DFT results

* β-GaSe (space group P63/mmc), (0001) biaxial strain, ε = -0.8%: PBE+D3(BJ) (remark: without LO-TO splitting) ω_max(Γ) 305 cm-1 [measured: unstrained GaSe (hexagonal layered (beta), P63/mmc): highest zone-centre phonon 306.4 cm⁻¹ (single crystal, Raman scattering)]
* Zn2SiO4 (space group I4/mmm): HSE06@PBE calculated E_g 3.01 eV [measured: Zn2SiO4 (willemite, R-3): band gap 5.4 eV]
* YCd3 (space group Fm-3m), at 1 GPa: optB88-vdW (remark: without LO-TO splitting) ω_max(Γ) 151 cm-1
* HfTi7Si8 (space group Cm): PET-OMat-S (machine-learned potential) isotropic shear modulus μ (Hill approximation) 91.94 GPa, VRH-averaged elastic modulus E 227.8 GPa, ν_H 0.239, longitudinal acoustic velocity (polycrystalline average) 7.304 km s⁻¹, polycrystalline shear wave velocity 4.279 km s⁻¹, Debye temperature (elastic) 569.5 K
* BiBr (space group C2/m), with the lattice vectors of BiI: r²SCAN+rVV10 calculated lowest direct band-gap energy E_dir 0.836 eV
* Ta3NbS10 (space group Pmm2): GGA-PBE volume 22.9 A^3/atom
* Si9C (space group Imm2), strained +6.75% in shear between [001] and [010]: Tersoff (force field) strain-induced change in total energy 20.37 meV/atom, τ 5.449 GPa
* PtCuAl (space group F-43m): GGA-PBE compression modulus 128 GPa
* alpha-Ge3N4: PBE0@PBE calculated lowest direct band-gap energy E_dir 4.723 eV
* Sc2Co3Ga10 (space group P4/mbm): GGA-PBE magnetization M 0.00 μB per atom
* WP2 (space group I4/mmm): PBE+D3(BJ) density ρ 10.23 g cm⁻³, average nearest-neighbor distance ⟨d_NN⟩ 2.580 Å, lattice parameter a 3.198 Å, unit-cell edge length c 7.800 Å, P-site bond length averaged over the 4 nearest neighbours 2.587 Å [measured: WP2 (phase not stated): density 9.17 g/cm³ (X-ray)]
* Fe3Co2Ni7 (space group P-4m2): RPBE magnetization M 1.35 μB per atom
* SrCaFe2O4 (space group I4/mmm): SevenNet-0 (machine-learned potential) elastic stiffness c44 25.85 GPa, ν_H 0.286, longitudinal acoustic velocity (polycrystalline average) 5.653 km s⁻¹, polycrystalline shear wave velocity 3.095 km s⁻¹, Debye temperature (elastic) 429.3 K
* In2GaS3 (space group Immm): LAK DOS within ~0.2 eV of E_F 0.254 states/eV per atom
* ThPt3 (space group Pm-3m): r²SCAN (remark: without LO-TO splitting) ω_max(Γ) 139 cm-1
* In3GaO6 (space group R3), (11-20) biaxial strain, ε = -1.2%: PET-MAD-S 1.6 (machine-learned potential) volume 11.7 A^3/atom